Measurements on undoped MgTe (F-43m) find a band gap of 3.67 eV (2 K). With hybrid DFT (HSE06), we obtain for S substituting for Te (site 3 of 3) in MgTe [R3m] (1 in 12) a computed largest gap near E$_F$ of 3.068 eV and a computed gap between the highest occupied and lowest unoccupied levels of 3.068 eV. With r²SCAN+rVV10, we obtain for the Hf$_\text{Ti}$ defect in beta-aluminum titanate [#63] (1 in every 6 substituted) a computed largest gap near E$_F$ of 3.514 eV and a computed gap between the highest occupied and lowest unoccupied levels of 3.514 eV. When undoped Na2MoO4 (Fd-3m) is measured, the optical gap is 4.57 eV (absorption edge from [F(R)hv]^2 plot, UV-Vis diffuse reflectance). With hybrid DFT (HSE06), we obtain for a substitutional vanadium impurity at the molybdenum site in Na$_2$MoO$_4$ (sodium molybdate) [#70] (1 in every 4 substituted) a computed largest gap near E$_F$ of 4.171 eV, a computed gap between the highest occupied and lowest unoccupied levels of 1.059 eV, a total magnetization of the cell of 1 Bohr magnetons and a maximum local spin moment of 0.267 Bohr magnetons. Calculations on the Mo$_\text{Cr}$ defect (site 3 of 3) in Ba$_5$Cr$_5$O$_{14}$ [#164] (1 in every 5 substituted) with hybrid DFT (HSE06) (remark: not the ground state; doubtful: the run may have ended in a false, metastable or unconverged electronic or spin state) yield a computed largest gap near E$_F$ of 2.073 eV, a computed gap between the highest occupied and lowest unoccupied levels of 2.073 eV and a total magnetization of the cell of 10 Bohr magnetons.